Simulation summary

Task: estimate the DFT-PBEsol result for rhombohedral MgCdGeSiO₆ (R3, No. 146) (+1.5% biaxial strain in the (0001) plane).
Answer: volume 10.3 Å³/atom

Q: What does vdW-DF-C09 give for β′-MgAg (at 2 GPa)?
A: The volume is 17.4 Å³/atom.
Experimentally, MgAg (Pm-3m) at ambient pressure has a volume of 18.16 Å³/atom (diffraction).